[PBEsol] ordered LiCl0.75Br0.25 (space group C2/m), ε_biax = -1.5% in the (001) plane: energy relative to the unstrained cell = 1.891 meV/atom, mean in-plane stress, positive in tension = -1.119 GPa
[PBEsol+D3(BJ)] Ga2AlB3N6 (space group Amm2): calculated smallest direct gap = 2.183 eV
[PBEsol] B4NPSb2 (space group R3m): density of states within about 0.2 eV of the Fermi level = 0.128 states/eV per atom
[PBE0@PBE] BiSbSeTe2, 2D slab, biaxial in-plane strain ε = +3%: calculated smallest direct gap = 1.877 eV
[PBE] Ni2PI (space group Cm), ε_biax = +3.6% in the (001) plane: lattice constant a = 6.756 Å, lattice constant b = 3.848 Å, lattice constant c = 5.928 Å, density = 6.022 g/cm³, mean distance to the nearest neighbour = 2.358 Å, shortest distance from I to its first shell of neighbours = 2.542 Å
[LDA] SrCdO2 (space group P4/mmm): density of states within about 0.2 eV of the Fermi level = 0.114 states/eV per atom
[PET-OMat-S (machine-learned potential)] B2 VFe, ε_biax = -0.5% in the (001) plane: energy relative to the unstrained cell = 0.209 meV/atom, mean in-plane stress, positive in tension = -0.680 GPa
[PBEsol] SiSe2 (silicon diselenide) (space group P6222): density = 3.289 g/cm³, mean distance to the nearest neighbour = 2.303 Å, lattice constant a = 6.680 Å, lattice constant c = 7.291 Å, mean distance from the Se site to its 2 nearest neighbours = 2.303 Å [measured: SiSe2 (Ibam): density = 3.65 g/cm³]
[AM05+U] Cs2Fe2Cl3I3 (space group Cm) (remark: doubtful): hole mass (harmonic mean over directions) = 0.977 m_e
[PBE+U] Na2Co2Si2O7 (space group Ama2): volume = 12.9 Å³ per atom
[PET-OMAD-S (machine-learned potential)] SiGe (space group R-3m): elastic constant C44 = 39.97 GPa
[PBE] YTaO4 (yttrium tantalate) (space group P-4m2): volume = 11.6 Å³ per atom [measured: YTaO4 (P2/c): volume = 12.22 Å³/atom (diffraction)]
[PBE] Sr2TlAsI2 (space group P-6m2): lattice constant a = 4.566 Å, lattice constant c = 12.97 Å, density = 5.022 g/cm³, mean distance to the nearest neighbour = 3.343 Å, shortest distance from Sr to its first shell of neighbours = 3.147 Å, longest distance from Sr to its first shell of neighbours = 3.568 Å
[PBEsol] CoPtAsI (space group P3m1): density of states within about 0.2 eV of the Fermi level = 0.702 states/eV per atom, mean Fermi velocity = 2.550 10⁵ m/s, largest spin moment on one atom = 0.002 μB
[PBE+U] Ag4VF7 (space group Cm): formation energy = -1.85 eV per atom
[r2SCAN+rVV10] ScGeSbTe4 (space group R3m): volume = 30.1 Å³ per atom